Computed values

CsAl(OH)$_{4}$ (P4/n, no. 85)
functional: GGA-PBE
density: 2.77 g/cm³
energy above competing phases: -3 meV/atom
cohesive energy: 4.22 eV/atom

ScW$_{2}$CoB$_{4}$ (Immm, no. 71)
functional: GGA-PBE
shear modulus: 139.4 GPa
Young's modulus: 350 GPa

Li$_{2}$RuNbO$_{6}$ (R3, no. 146)
functional: r²SCAN
largest atomic moment: 1.44 μB
magnetisation: 0.00 T
lead of parallel spins over the best other order: -48 meV per magnetic atom

KLu(CO3)2 (C2/c)
functional: HSE
theoretical band gap: 6.49 eV

Ti$_{4}$NiP (P4/mcc, no. 124)
functional: r²SCAN
density: 5.31 g/cm³
energy above competing phases: 106 meV/atom
cohesive energy: 5.11 eV/atom
states at Fermi level: 0.93 per eV per atom

ZnVO3 (I4mm)
functional: r²SCAN
volume: 13.9 Å³ per atom

Cs2Tl2V3F13 (P4/mmm)
functional: r2SCAN+U
largest atomic moment: 1.51 μB
magnetisation: 0.00 T
lead of parallel spins over the best other order: -22 meV per magnetic atom

Au1 N1 Ti2 Zr1 (No. 123)
functional: r²SCAN
density: 8.68 g/cm³
cohesive energy: 5.77 eV/atom
states at Fermi level: 0.46 per eV per atom

LuIr$_{3}$Be$_{2}$ (P6/mmm, no. 191)
functional: r²SCAN
net magnetic moment: 0.00 μB per atom

LaSb (lanthanum antimonide) (P4/mmm, no. 123)
functional: GGA-PBE
theoretical band gap: 0.00 eV
experiment: LaSb (NaCl type, Fm-3m): band gap = 0 eV (a metal, no gap)

CaOsN$_{2}$ (R$\bar{3}$m, no. 166)
functional: r2SCAN+rVV10
remark: the magnetic order is undecided
largest atomic moment: 0.97 μB
magnetisation: 0.00 T
size of the spin polarisation at Fermi level: 0.0 %
lead of parallel spins over the best other order: -1 meV per magnetic atom

NiFeOF$_{3}$ (Pmn2$_{1}$, no. 31)
functional: r2SCAN+rVV10
net magnetic moment: 0.00 μB per atom

Ag$_{2}$MnTe$_{3}$ (Imm2, no. 44)
functional: r²SCAN
volume: 30.8 Å³ per atom

(Cl2O)2(Br2) (C2/m)
functional: r2SCAN+D4
theoretical least direct gap: 1.77 eV

CoRuO$_{4}$ (I4$_{1}$md, no. 109)
functional: r2SCAN+U
volume: 9.6 Å³ per atom

dehydroxylated pyrophyllite (Al$_{2}$Si$_{4}$O$_{11}$), compare: mixture
functional: PBEsol against the same mixture
energy in PBEsol above the mixture of its competing phases: 36 meV per atom

LaLuSe$_{3}$ (Cmcm, no. 63)
functional: r2SCANh
theoretical band gap: 1.30 eV

Rb$_{2}$FeCl$_{5}$ (P4/mmm, no. 123)
functional: r2SCAN+U
net magnetic moment: 0.00 μB per atom

Cs$_{2}$V$_{5}$O$_{13}$ (I4mm, no. 107)
functional: r2SCAN+U
formation energy: -2.42 eV per atom

K$_{3}$OsN$_{3}$ (R$\bar{3}$c, no. 167)
functional: r2SCAN+rVV10
formation energy: -0.24 eV per atom

BiRhS (P2$_{1}$3, no. 198)
functional: HSE
theoretical band gap: 0.95 eV

Li$_{3}$VS$_{4}$ (Pmn2$_{1}$, no. 31)
functional: r²SCAN
volume: 20.7 Å³ per atom

LiMnF$_{4}$ (P2$_{1}$2$_{1}$2, no. 18)
functional: r2SCAN+U
density: 3.57 g/cm³

Zr$_{2}$BiAs (P6$_{3}$/mmc, no. 194)
functional: r²SCAN
formation energy: -0.97 eV per atom

K3PdP2I (Cmcm)
functional: HSE
theoretical least direct gap: 2.18 eV

NaCrCl$_{3}$ (C222$_{1}$, no. 20)
functional: r2SCAN+U
net magnetic moment: 0.00 μB per atom

K2 O6 Ru1 Sb1 (No. 148), transition: Néel
functional: r2SCAN linear response
mean-field Néel temperature by linear response: 1024 K
Curie-Weiss temperature by linear response: -1013 K
magnon bandwidth by linear response: 229 meV
magnon speed by linear response: 82.6 km/s

V2B2C (R-3m)
functional: r²SCAN
shear modulus: 203 GPa
Young's modulus: 495 GPa

Ni$_{2}$CoTe$_{2}$ (P2$_{1}$/m, no. 11)
functional: GGA-PBE
volume: 17.7 Å³ per atom

SmTlPb$_{2}$ (I4/mmm, no. 139)
functional: the Hubbard-I limit (on PBEsol, with multiplets scaled to measurement)
height of the empty 4f level above the Fermi level: 0.38 eV
valence of the lanthanide in the Hubbard-I limit: 3

Lu$_{2}$Ni$_{12}$P$_{7}$ (P$\bar{6}$, no. 174)
functional: r²SCAN
net magnetic moment: 0.00 μB per atom

Ru$_{2}$Ir$_{3}$Be$_{4}$Si (R$\bar{3}$m, no. 166)
functional: r²SCAN
density: 12.59 g/cm³
cohesive energy: 5.95 eV/atom
states at Fermi level: 0.62 per eV per atom